Simulation summary

compound  space group  case  theory  computed smallest valence-to-conduction band gap at the same k-point [eV]  measured
cesium thallium titanium fluoride CsTlTiF6  P312, #149  lattice parameters set to CsTlZrF6 values  DFT (PBEsol)  4.228  -
silver cadmium aluminum selenide AgCd2AlSe4  I-42m, #121  -  LDA (VWN)  0.560  -
SnFBr  P4/nmm  -  vdW-DF-C09  1.927  -
Y3AlAs4  R3m  -  hybrid DFT (HSE06)  1.908  -
Te2Se  P6_3mc, #186  uniaxially strained by +2% along [1-100]  GW (G₀W₀@r²SCAN)  0.768  -
lanthanum aluminum telluride LaAlTe2  Pm, #6  uniaxially strained by -3.6% along [001]  GW (G₀W₀@r²SCAN)  0.765  -
SrMgZn2F8  Cmmm  +2.4% biaxial strain in the (001) plane, other dimensions held  DFT (PBEsol)  4.634  -
Ca2Mg2SiGe  Pmc21  -  hybrid DFT (HSE06)  0.351  -
KNa2MgH5  Immm  -  PBE0-1/3  5.793  -
In2Ga4AsP3Sb2  C2  -  revPBE0  1.330  -
Al4PAs3  R3m  +1% biaxial strain in the (0001) plane  DFT (PBEsol)  1.849  -
BaGeAs2O8  C2/m, #12  (001) in-plane biaxial strain of -2%  HSE12s  5.703  -
scandium aluminum nitride Sc4Al3N7  R-3m, #166  -  DFT (r2SCAN)  1.581  -
BaSr5SSe3Te2  Cm  -2.4% uniaxial strain along [100], other dimensions held  SOGGA  1.652  -
tetragonal rutile SnO2  -  -  rev-vdW-DF2  0.773  band gap 3.54 eV (rutile, 298 K, direct)
Mg2ZnCdPt2O8  Imm2, #44  uniaxially strained by +0.5% along [010]  hybrid DFT (HSE06)  2.714  -
ScAsS3  R3c, #161  -  revPBE0  3.372  -
B4PBiSb2  R3m, #160  -  r²SCAN0  1.764  -
Ga4AlBN6  R3  at 8 GPa  hybrid DFT (HSE06)  4.358  -
GeSiC2  R3m, #160  at 5 GPa  r²SCAN50  5.431  -
Pb3Sn2SeTe4  I4mm, #107  uniaxially strained by -1.2% along [100]  MS-B86bl  0.362  -
MgCdTeS  Pm, #6  +3.6% shear, axes [001] and [010]  DFT (PBEsol)  1.054  -
potassium bismuth selenide KBiSe2  R3m, #160  at 3 GPa  DD-RSH-CAM  2.139  KBiSe2 (alloy, Fm-3m) at ambient pressure: band gap 0.84 eV (diffuse reflectance)
potassium palladium selenide K2PdSe2  Immm, #71  lattice parameters set to K2PdS2 values  DFT (PBEsol)  1.403  -